Simulation summary

Calculations on Pb3Bi24ThTe20Se5S3 [Cm] with r²SCAN yield a cell volume per atom of 34.3 Å³/atom.
With r²SCAN, we obtain for rhombohedral Mg$_{2}$Al$_{6}$B$_{2}$C$_{5}$ [R-3c] a bulk modulus B$_{0}$ of 154 GPa.
With r²SCAN, we obtain for the (001) surface of LaMnSi [P4/nmm] (remark: on (001), nearest to La and Si) a final-state energy for CH$_{4}$ dissociation onto adjacent sites (r2SCAN) of 0.30 eV.
Calculations on InHf3S6 [P-31m] with r2SCAN+rVV10 yield a ρ$_{calc}$ of 5.43 g cm⁻³, an atomisation energy per atom of 5.70 eV/atom and a density of states at the Fermi level of 0.294 per eV per atom.
Calculations on the (1 0 2) facet of tetragonal Cu$_{2}$AuTaTe$_{4}$ [P-42m] with r2SCAN+rVV10 yield a surface energy γ of 0.66 J m-2.
With r2SCANh, we obtain for tetragonal Ca$_{24}$PdSn$_{3}$O$_{30}$(O$_{2}$) [P4mm] a computed band gap including spin-orbit coupling of 3.29 eV, a ρ$_{calc}$ of 3.74 g cm⁻³ and a decomposition energy (negative if stable) of 72 meV/atom.
With an estimate of Ce³⁺'s light (r2SCAN+U ΔSCF and a learned potential's force constants, scaled to measurement), we obtain for Li2SrCaGa2N4 [P21/c] (site: Sr) a predicted energy of the 5d–4f luminescence of Ce³⁺ of 1.87 eV.
With HSE06, we obtain for orthorhombic Ga(NH$_{3}$)(NH$_{2}$)F$_{2}$ [Aem2] a computed bandgap of 5.62 eV.
Calculations on monoclinic neodymium tantalate (NdTaO$_{4}$) [P2$_{1}$/c] with r²SCAN yield a cell volume per atom of 13.8 Å³/atom. In experiments on NdTaO4 (C2/c), the volume is 13.06 Å³/atom (diffraction).
Calculations on rhombohedral Rh$_{3}$Te$_{8}$ [R-3] with r2SCAN+rVV10 yield an enthalpy of formation of -0.41 eV/atom.
Calculations on monoclinic Mg$_{2}$WMoN$_{4}$ [Pm] with r²SCAN yield a bulk modulus B$_{0}$ of 241 GPa.
Calculations on trigonal Pt$_{2}$In$_{3}$ [P3m1] with r²SCAN yield a G of 35 GPa and a modulus of elasticity in tension of 95 GPa.
Calculations on the (21-31) facet of hexagonal La$_{6}$Ga$_{2}$Ge [P-62m] with r²SCAN yield a surface energy γ of 0.89 J m-2.
With LDA, we obtain for tetragonal bismuth oxide bromide [P4/nmm] a ρ$_{calc}$ of 8.52 g cm⁻³ and a decomposition energy (negative if stable) of -106 meV/atom. In experiments on it, the density is 8.08 g/cm³ (tetragonal, 298 K).
Calculations on 2H-copper scandium oxide with r²SCAN yield an enthalpy of formation of -2.59 eV/atom.
With r²SCAN, we obtain for orthorhombic CaMoO$_{3}$ [Pnma] a net magnetization of 0.00 Bohr magnetons per atom.